Calculated properties

As measured, unstrained MgF2 (P42/mnm) has a shear modulus of 53.9 GPa, a Young's modulus of 136 GPa (surface modulus of uncoated optical substrate), a C11 of 138 GPa (single crystal) and a C12 of 90 GPa (298 K, ultrasonic pulse superposition). As measured, unstrained MgF2 (tetragonal, P42/mnm) has a C13 of 61.5 GPa (single crystal, 298 K). Calculations on rutile MgF$_{2}$ (at the lattice parameters of FeF$_{2}$) with PBEsol yield a polycrystalline shear modulus in the Voigt-Reuss-Hill approximation of 43.87 GPa, a modulus of elasticity (Hill average) of 108.9 GPa, an elastic stiffness constant C$_{11}$ of 106.8 GPa, an elastic stiffness constant C$_{12}$ of 64.63 GPa and an elastic stiffness constant C$_{13}$ of 39.77 GPa.

Calculations on Pd3Bi2Se2 (space group R-3m) with SevenNet-l3i5 (machine-learned potential) yield a polycrystalline shear modulus in the Voigt-Reuss-Hill approximation of 19.65 GPa, a modulus of elasticity (Hill average) of 53.83 GPa, an elastic stiffness constant C$_{11}$ of 82.94 GPa, an elastic stiffness constant C$_{12}$ of 50.19 GPa, an elastic stiffness constant C$_{13}$ of 58.22 GPa and an elastic stiffness constant C$_{33}$ of 146.7 GPa.

Experimentally, BP (F-43m) has a shear modulus of 136 GPa, a Young's modulus of 324 GPa, a C11 of 315 GPa (zincblende), a C12 of 100 GPa (293 K) and a C44 of 160 GPa (293 K). Calculations on zinc-blende BP with AM05 yield a polycrystalline shear modulus in the Voigt-Reuss-Hill approximation of 157.6 GPa, a modulus of elasticity (Hill average) of 354.9 GPa, an elastic stiffness constant C$_{11}$ of 328.7 GPa, an elastic stiffness constant C$_{12}$ of 72.85 GPa and an elastic stiffness constant C$_{44}$ of 181.2 GPa.

Calculations on the lithium indium telluride LiInTe$_{2}$ (space group P3m1) with LDA (remark: doubtful) yield a polycrystalline shear modulus in the Voigt-Reuss-Hill approximation of 8.23 GPa, a modulus of elasticity (Hill average) of 22.43 GPa, an elastic stiffness constant C$_{11}$ of 45.84 GPa, an elastic stiffness constant C$_{12}$ of 30.22 GPa, an elastic stiffness constant C$_{13}$ of 14.57 GPa and an elastic stiffness constant C$_{33}$ of 40.76 GPa.

Calculations on intermetallic TaTiCo$_{6}$ (space group P-6m2) with PET-OMat-S (machine-learned potential) yield a polycrystalline shear modulus in the Voigt-Reuss-Hill approximation of 89.49 GPa, a modulus of elasticity (Hill average) of 234.7 GPa, an elastic stiffness constant C$_{11}$ of 341.8 GPa, an elastic stiffness constant C$_{12}$ of 164.8 GPa, an elastic stiffness constant C$_{13}$ of 124.3 GPa and an elastic stiffness constant C$_{33}$ of 356.6 GPa.

With SevenNet-0+D3(BJ) (machine-learned potential), we obtain for Li$_{4}$SrTe$_{2}$Br$_{2}$ (space group P4/mmm) a polycrystalline shear modulus in the Voigt-Reuss-Hill approximation of 8.69 GPa, a modulus of elasticity (Hill average) of 22.80 GPa, an elastic stiffness constant C$_{11}$ of 29.95 GPa, an elastic stiffness constant C$_{12}$ of 10.80 GPa, an elastic stiffness constant C$_{13}$ of 14.20 GPa and an elastic stiffness constant C$_{33}$ of 49.81 GPa.

With MACE-MPA-0 (machine-learned potential), we obtain for full-Heusler Co$_{2}$MnSb a polycrystalline shear modulus in the Voigt-Reuss-Hill approximation of 55.83 GPa, a modulus of elasticity (Hill average) of 150.5 GPa, an elastic stiffness constant C$_{11}$ of 197.1 GPa, an elastic stiffness constant C$_{12}$ of 148.8 GPa, an elastic stiffness constant C$_{44}$ of 96.83 GPa and a Poisson's ratio (Hill) of 0.348.

Experiment gives MgY (Pm-3m) a shear modulus of 26.8 GPa (Voigt average from measured stiffnesses). With MEAM (force field), we obtain for intermetallic MgY (space group P-6m2) a polycrystalline shear modulus in the Voigt-Reuss-Hill approximation of 20.87 GPa, a modulus of elasticity (Hill average) of 53.06 GPa, a total energy with respect to the CsCl structure type of 152.0 meV per atom, a Poisson's ratio (Hill) of 0.271, a polycrystalline longitudinal sound velocity of 4.489 km s⁻¹ and a shear sound speed (polycrystalline) of 2.514 km s⁻¹.

Calculations on Al$_{3}$As$_{2}$Sb (space group I-4m2) with MACE-MPA-0 (machine-learned potential) yield a polycrystalline shear modulus in the Voigt-Reuss-Hill approximation of 29.51 GPa, a modulus of elasticity (Hill average) of 77.25 GPa, an elastic stiffness constant C$_{11}$ of 112.0 GPa, an elastic stiffness constant C$_{12}$ of 31.06 GPa, an elastic stiffness constant C$_{13}$ of 56.42 GPa and an elastic stiffness constant C$_{33}$ of 94.58 GPa.

Calculations on epsilon-TiH$_{2}$ (space group I4/mmm) with SevenNet-l3i5 (machine-learned potential) yield a polycrystalline shear modulus in the Voigt-Reuss-Hill approximation of 28.32 GPa, a modulus of elasticity (Hill average) of 80.21 GPa, an elastic stiffness constant C$_{11}$ of 237.6 GPa, an elastic stiffness constant C$_{12}$ of 136.2 GPa, an elastic stiffness constant C$_{13}$ of 149.8 GPa and an elastic stiffness constant C$_{33}$ of 153.0 GPa.

With SevenNet-l3i5+D3(BJ) (machine-learned potential), we obtain for NaLiAl2O4 (space group C2/m) a polycrystalline shear modulus in the Voigt-Reuss-Hill approximation of 95.89 GPa, a modulus of elasticity (Hill average) of 235.9 GPa, a Poisson's ratio (Hill) of 0.230, a polycrystalline longitudinal sound velocity of 8.866 km s⁻¹, a shear sound speed (polycrystalline) of 5.248 km s⁻¹ and a θ$_{D}$ from elastic constants of 837.8 K.

When WSe2 (P63/mmc) is measured, the Young's modulus is 258.6 GPa (monolayer). Calculations on 2H-WSe$_{2}$ with r2SCAN+rVV10 yield a polycrystalline shear modulus in the Voigt-Reuss-Hill approximation of 37.93 GPa, a modulus of elasticity (Hill average) of 91.41 GPa, an elastic stiffness constant C$_{11}$ of 203.3 GPa, an elastic stiffness constant C$_{12}$ of 42.47 GPa and an elastic stiffness constant C$_{13}$ of 10.78 GPa.